crystal & space group & system & method & remark & result & experimental value \\
\hline
Ta-Mo compound Ta$_8$Mo & I4/mmm & (101) facet, 12.3 Å thick & SG4 & - & electron work function 3.77 eV & - \\
ZrNi4P2 & P42/mnm & (001) surface, 7.1 Å film & hybrid DFT (HSE06) & doubtful: it includes the strain energy of another functional's geometry & surface energy σ 2.10 J/m2 & - \\
LaZnC (lanthanum zinc carbide) & C2/m & Au substitutional on Zn ($\mathrm{Au_{Zn}}$), 1 in every 8 substituted & vdW-DF-C09 & doubtful: it includes the strain energy of another functional's geometry & substitution energy E$_{sub}$ -0.68 eV & - \\
Al$_3$B$_3$N$_3$Sb$_2$P & P31m & - & hybrid DFT (HSE06) & doubtful: it includes the strain energy of another functional's geometry & formation energy referenced to the P3m1 phases of AlBNP and AlBNSb -3.164 meV atom⁻¹ & - \\
In4SbTe3 & I4/mmm & (100) surface, 12.3 Å film & DFT (PBEsol) & - & DOS near E$_F$ (about ±0.2 eV) 0.371 states/eV per atom & - \\
Ca-Au-Ga compound Ca$_3$Au$_2$Ga$_7$ & C2/m & Y substitutional on Ca ($\mathrm{Y_{Ca}}$) (16-fold site), 1 in every 9 substituted & hybrid DFT (HSE06) & - & DOS near E$_F$ (about ±0.4 eV) 0.295 states/eV per atom & - \\
Th2S2SeH2 & - & Ce substituting for Th in a sheet, 12.5% Ce & r²SCAN+D4 & doubtful & valence band maximum below the vacuum level 7.52 eV & - \\
SrAlVO$_5$ (strontium aluminum vanadium oxide) & C2/c & neutral vanadium on the Sr site, 32-atom simulation cell & DFT (r2SCAN) & doubtful: two programs disagree under PBEsol & maximum spin magnetic moment on a single atom 2.193 Bohr magnetons & - \\
CdHg2Te3 & Pmm2 & - & hybrid DFT (HSE06) & - & calculated widest gap in the density of states around E$_F$ 0.422 eV; calculated energy gap between occupied and unoccupied states 0.422 eV & - \\
Ba-Ni-Cu compound Ba$_2$NiCu & R3m & (11$\bar{2}$0) facet, 8.6 Å thick & hybrid DFT (HSE06) & - & calculated band gap 0.00 eV & - \\
TiCrN$_2$ (titanium chromium nitride) & P$\bar{3}$m1 & - & DFT (r2SCAN) & not the ground state & unit-cell parameter a 2.983 Å; lattice parameter c 14.43 Å & - \\
orthorhombic silver indium disulfide & - & (100) facet, 10.5 Å thick & DFT (PBEsol) & - & calculated band gap 0.81 eV & bulk AgInS2 (Pna21): band gap = 1.98 eV (300 K, polarized electroreflectance) \\